First-principles data

Q: What does LDA (VWN) give for MnAu6Ag2 in C2/m?
A: The density of states N(E) averaged over approximately EF ± 0.2 eV is 0.316 states/eV per atom, the spin polarisation near the Fermi level is -6.08 % and the maximum site-projected spin moment is 4.007 Bohr magnetons.

Task: estimate the r²SCAN result for Ni3Au in P63/mmc.
Answer: density of states N(E) averaged over approximately EF ± 0.2 eV 1.163 states/eV per atom, spin polarisation near the Fermi level -73.24 %, isotropic shear modulus μ (Hill approximation) 51.05 GPa, Hill Young's modulus EH 140.3 GPa, elastic stiffness coefficient c11 246.4 GPa and elastic stiffness coefficient c12 167.8 GPa

Task: estimate the PBEsol result for Ni2Co3 in I4/mmm.
Answer: density of states N(E) averaged over approximately EF ± 0.2 eV 1.061 states/eV per atom, spin polarisation near the Fermi level -71.36 % and maximum site-projected spin moment 1.657 Bohr magnetons

Q: What does PBEsol give for SrPdCuZn in R3m?
A: The density of states N(E) averaged over approximately EF ± 0.2 eV is 0.416 states/eV per atom and the mean Fermi velocity ⟨vF⟩ is 6.500 10⁵ m/s.

When CoNi (Fm-3m) is measured, the ordered moment is 1.8 μB (for Co, neutron diffraction).
Q: What does PBEsol+SOC give for CoNi in P-3m1?
A: The density of states N(E) averaged over approximately EF ± 0.2 eV is 1.033 states/eV per atom, the maximum site-projected spin moment is 1.630 Bohr magnetons and the maximum absolute local orbital moment is 0.069 Bohr magnetons.

Q: What does optB88-vdW+SOC give for Zn7Sn in Fm-3m?
A: The density of states N(E) averaged over approximately EF ± 0.2 eV is 0.303 states/eV per atom.

Q: What does r²SCAN+SOC give for gadolinium dicarbide in C2/m?
A: The density of states N(E) averaged over approximately EF ± 0.2 eV is 0.092 states/eV per atom, the maximum site-projected spin moment is 6.767 Bohr magnetons and the maximum absolute local orbital moment is 0.005 Bohr magnetons.

Q: What does PBEsol give for Ta4Mo3W in P4/mmm?
A: The density of states N(E) averaged over approximately EF ± 0.2 eV is 0.642 states/eV per atom.

Q: What does PBEsol give for MnRh5Cu2 in I4/mmm (+1.6% biaxial strain in the (100) plane, other dimensions held)?
A: The density of states N(E) averaged over approximately EF ± 0.2 eV is 1.042 states/eV per atom, the spin polarisation near the Fermi level is 27.18 %, the maximum site-projected spin moment is 2.572 Bohr magnetons, the E(ε) − E(0) is 10.19 meV/atom and the avg. in-plane stress (+ = tension) is 7.481 GPa.

Task: estimate the MS-PBEl result for tungsten(V) oxytribromide in C2/m.
Answer: density of states N(E) averaged over approximately EF ± 0.2 eV 0.939 states/eV per atom

Task: estimate the TASK result for RbVOI4 in C2/m.
Answer: density of states N(E) averaged over approximately EF ± 0.2 eV 0.306 states/eV per atom, spin polarisation near the Fermi level -28.27 % and maximum site-projected spin moment 1.595 Bohr magnetons

Q: What does r²SCAN+D3(BJ) give for Sb4AlP5 in I-4m2?
A: The density of states N(E) averaged over approximately EF ± 0.2 eV is 0.333 states/eV per atom.

Experimentally, Fe0.5Cu0.5 (alloy, Fm-3m) has an ordered moment of 2.35 μB (for Fe, low-temperature saturation magnetization).
Q: What does TPSS give for FeCu in P4/mmm?
A: The density of states N(E) averaged over approximately EF ± 0.2 eV is 0.826 states/eV per atom, the mean Fermi velocity ⟨vF⟩ is 3.880 10⁵ m/s, the spin polarisation near the Fermi level is -62.84 % and the maximum site-projected spin moment is 2.711 Bohr magnetons.

Q: What does PBEsol give for Au5Pd2Zn in I4/mmm?
A: The density of states N(E) averaged over approximately EF ± 0.2 eV is 0.385 states/eV per atom.

In experiments on unstrained Fe3Ga (Fm-3m), the ordered moment is 2.5 μB (for Fe).
Q: What does HSE06 give for L12 Fe3Ga (+1% [110] uniaxial strain)?
A: The density of states N(E) averaged over approximately EF ± 0.2 eV is 0.415 states/eV per atom, the spin polarisation near the Fermi level is -38.90 % and the maximum site-projected spin moment is 2.888 Bohr magnetons.

Task: estimate the r²SCAN result for EuAu in Cmcm (+1.6% biaxial strain in the (001) plane).
Answer: density of states N(E) averaged over approximately EF ± 0.2 eV 1.153 states/eV per atom, mean Fermi velocity ⟨vF⟩ 2.680 10⁵ m/s, spin polarisation near the Fermi level 56.13 %, maximum site-projected spin moment 6.560 Bohr magnetons, E(ε) − E(0) 2.068 meV/atom and avg. in-plane stress (+ = tension) 0.877 GPa

Q: What does r²SCAN+SOC give for L12 TiPd3 in Pm-3m?
A: The density of states N(E) averaged over approximately EF ± 0.2 eV is 0.496 states/eV per atom.

Task: estimate the OFR2 result for Co2AgAl3 in P3m1 (in the Co2CuAl3 lattice).
Answer: density of states N(E) averaged over approximately EF ± 0.2 eV 0.592 states/eV per atom, spin polarisation near the Fermi level -43.81 % and maximum site-projected spin moment 1.805 Bohr magnetons

Task: estimate the r²SCAN+rVV10 result for ScMnIr4 in F-43m (in the ScMnNi4 lattice).
Answer: density of states N(E) averaged over approximately EF ± 0.2 eV 0.735 states/eV per atom, spin polarisation near the Fermi level -2.00 % and maximum site-projected spin moment 3.920 Bohr magnetons

Task: estimate the GAM result for PdIn in Pm-3m.
Answer: density of states N(E) averaged over approximately EF ± 0.2 eV 0.340 states/eV per atom and mean Fermi velocity ⟨vF⟩ 10.29 10⁵ m/s

Task: estimate the optB86b-vdW result for PtAg3 in Pm-3m (under +1.2% shear between [001] and [110]).
Answer: density of states N(E) averaged over approximately EF ± 0.2 eV 0.281 states/eV per atom, mean Fermi velocity ⟨vF⟩ 8.558 10⁵ m/s, E(ε) − E(0) 0.368 meV/atom and shear stress τ 0.659 GPa

Q: What does PBEsol give for HfTa4C3N in Cm (+0.5% [100] uniaxial strain)?
A: The density of states N(E) averaged over approximately EF ± 0.2 eV is 0.426 states/eV per atom, the E(ε) − E(0) is 0.348 meV/atom and the uniaxial stress (tension positive) is 1.941 GPa.

Task: estimate the PBEsol result for Ga2AlN2Sb in Imm2 (on the lattice of Ga2AlN2As).
Answer: density of states N(E) averaged over approximately EF ± 0.2 eV 0.280 states/eV per atom

Task: estimate the LDA (VWN) result for Mo3Cr5 in P4/mmm.
Answer: density of states N(E) averaged over approximately EF ± 0.2 eV 0.694 states/eV per atom